Simulation summary

DFT-PBEsol run on Mg2RuH6 (space group Fm-3m) (remark: doubtful) finished: direction-averaged hole mass mh (harmonic mean) = 8.121 mₑ
DFT (r2SCAN) run on barium lanthanum oxide (Ba2La2O5) (space group C2/m) finished: transverse wave speed cT in a polycrystalline solid = 2.364 km s⁻¹, θD from the mean sound velocity = 292.8 K
hybrid DFT (HSE06) run on scandium gallium aluminum nitride (ScGa2Al2N5) (space group R3m), ε_biax = +0.5% in the (0001) plane finished: theoretical E_gap = 3.75 eV
PET-OMAD-S (machine-learned potential) run on Al3PAsSb (space group C222_1) finished: lowest zone-centre optic mode frequency (negative when imaginary) = 70.07 1/cm, orientation-averaged phonon thermal conductivity at room temperature = 23.90 W/mK, Tr(κL)/3 at room temperature with zero isotopic mass variance = 24.18 W/mK
DFT (LDA) run on MgHgSe2 (space group I-42d), -2% uniaxial strain along [001] finished: atomic volume = 26.9 Å^3/atom
PET-OMat-S (machine-learned potential) run on strontium gold phosphide (SrAuP) (space group P6_3/mmc), in the SrAuAs lattice finished: lowest zone-centre optic mode frequency (negative when imaginary) = 42.79 1/cm
DFT (r2SCAN) run on LiIBr2 (space group R-3m) finished: atomic volume = 31.5 Å^3/atom
SevenNet-0 (machine-learned potential) run on KNa2TlBrCl3 (space group Pm), ε_biax = -3% in the (001) plane finished: atomic volume = 28.1 Å^3/atom
DFT-PBEsol run on ordered In0.25Ga0.75Y (space group P4/mmm) (remark: without LO-TO splitting) finished: highest Γ-point phonon frequency = 208 1/cm
DFT-PBEsol run on niobium indium gallium carbide (Nb4InGaC2) (space group P-6m2) finished: electronic density of states near the Fermi level (within about 0.2 eV) = 0.437 states/eV per atom, Hill shear modulus = 110.4 GPa, E_Hill = 275.9 GPa, single-crystal elastic constant C11 = 323.2 GPa, single-crystal elastic constant C12 = 91.12 GPa, single-crystal elastic constant C13 = 132.5 GPa
DFT (LDA) run on ordered PdAl0.75Ga0.25 (space group Im-3m) (remark: doubtful: it includes the strain energy of another functional's geometry) finished: ΔE_mix vs. Pm-3m PdAl and Pm-3m PdGa = 2.665 meV per atom
BEEF-vdW run on Hf2PdTe6 (space group R-3) finished: atomic volume = 31.6 Å^3/atom
DFT (r2SCAN) run on hcp Re (space group P63/mmc) finished: B0 = 396 GPa; vs lab value: bulk modulus = 372 GPa (hcp, earlier compression experiment)
DFT (r2SCAN) run on Na2YBiO4 (space group P2/m), at 2.5 GPa (remark: without LO-TO splitting) finished: highest Γ-point phonon frequency = 491 1/cm
DFT-PBEsol run on CaMg2SeS2 (space group Immm) finished: atomic volume = 20.1 Å^3/atom
DFT (LDA) run on intermetallic WTi2Pt (space group P4/mmm) finished: B0 = 231 GPa
PET-MAD-S 1.6 (machine-learned potential) run on In2Al2PAs3 (space group P3m1) finished: lowest zone-centre optic mode frequency (negative when imaginary) = 43.31 1/cm
MS1 run on BaSrPdPtH8 (space group Cm) finished: ΔEf = -0.53 eV/atom
BEEF-vdW run on YVS4 (space group P-1), at 3 GPa finished: atomic volume = 23.0 Å^3/atom
mBJ run on B3NP2 (space group Imm2) finished: direction-averaged hole mass mh (harmonic mean) = 0.338 mₑ
hybrid DFT (HSE06) run on ZnSiN2 (space group R3m), at 5 GPa finished: theoretical E_gap = 2.17 eV
HSE06+D3(BJ) run on MoOBr4 (space group P1) finished: atomic volume = 25.4 Å^3/atom
DFT (r2SCAN) run on BeNaAgSiSe4 (space group I-4), -2.4% uniaxial strain along [110] finished: ΔE vs. the undeformed cell = 1.132 meV per atom, uniaxial stress (tension positive) = -0.675 GPa
DFT (r2SCAN) run on intermetallic TaAgCo2 (space group P4/mmm) finished: atomic volume = 13.8 Å^3/atom